DFT results

Sr2MgTeO6 in C2/m was studied in the RPA on formation and cohesion (on r²SCAN's orbitals), where its energy of formation from the elements within the RPA equals -2.61 eV/atom and its cohesive energy E_coh from ACFDT-RPA equals 4.75 eV/atom. B20 SnRh was studied in the RPA on formation and cohesion (on r²SCAN's orbitals) (remark: from white Sn), where its energy of formation from the elements within the RPA equals -0.56 eV/atom. Within the RPA on formation and cohesion (on r²SCAN's orbitals), monoclinic Mo₂Zr₂C₃ in C2/m (remark: from hcp Zr) is found to have an energy of formation from the elements within the RPA of -0.63 eV/atom. trigonal Cu₈ZrMg₃ in P3m1 was studied in the RPA on formation and cohesion (on r²SCAN's orbitals) (remark: from hcp Zr), where its energy of formation from the elements within the RPA equals -0.14 eV/atom. Within the RPA on formation and cohesion (on r²SCAN's orbitals), BaMg2P2 in P-3m1 is found to have an energy of formation from the elements within the RPA of -1.15 eV/atom and a cohesive energy E_coh from ACFDT-RPA of 3.39 eV/atom. B11 AuTi in P4/nmm was studied in the RPA on formation and cohesion (on r²SCAN's orbitals) (remark: from hcp Ti), where its energy of formation from the elements within the RPA equals -0.44 eV/atom. Within the RPA on formation and cohesion (on r²SCAN's orbitals), orthorhombic magnesium germanium nitride is found to have an energy of formation from the elements within the RPA of -0.71 eV/atom and a cohesive energy E_coh from ACFDT-RPA of 4.41 eV/atom. Within the RPA on formation and cohesion (on r²SCAN's orbitals), tetragonal Ni₄YAs₂ in P4₂/mnm (remark: from grey As) is found to have an energy of formation from the elements within the RPA of -0.652 eV/atom. tetragonal Co₄Fe₃Si in I4/mmm was studied in the RPA on formation and cohesion (on r²SCAN's orbitals) (remark: from ferromagnetic hcp Co), where its energy of formation from the elements within the RPA equals -0.19 eV/atom. Within the RPA on formation and cohesion (on r²SCAN's orbitals), Sr3CaSi4O12 in C2 is found to have an energy of formation from the elements within the RPA of -3.23 eV/atom and a cohesive energy E_coh from ACFDT-RPA of 5.90 eV/atom. hexagonal TaBaO₃ in P6₃/mmc was studied in the RPA on formation and cohesion (on r²SCAN's orbitals), where its energy of formation from the elements within the RPA equals -3.03 eV/atom and its cohesive energy E_coh from ACFDT-RPA equals 6.48 eV/atom. LiZnN in F-43m was studied in the RPA on formation and cohesion (on r²SCAN's orbitals), where its energy of formation from the elements within the RPA equals -0.39 eV/atom and its cohesive energy E_coh from ACFDT-RPA equals 2.83 eV/atom. Measurements on it find a formation enthalpy of -137 kJ/mol (powder, high-temperature oxide melt drop solution calorimetry).